DFT results

NaSrRhF6 (P312) (+2.4% biaxial strain in the (0001) plane) was studied in HSE06 hybrid DFT, where its cell volume per atom equals 15.5 Å^3/atom.
rhombohedral Ga3Al4As4Sb3 (R3m, rhombohedral) was studied in r2SCAN meta-GGA, where its cell volume per atom equals 25.4 Å^3/atom.
Within r2SCAN meta-GGA, rhombohedral InGa3BP5 (R3m, rhombohedral) (-2.25% (11-20) biaxial strain) is found to have a cell volume per atom of 19.0 Å^3/atom.
C6H11NO2 (P-1) (+1.5% uniaxial strain along [010]) was studied in r²SCAN+D3(BJ)-ATM, where its cell volume per atom equals 7.7 Å^3/atom. Experimentally, unstrained C6H11NO2 (P-1) has a volume of 8.07 Å³/atom (293 K, diffraction).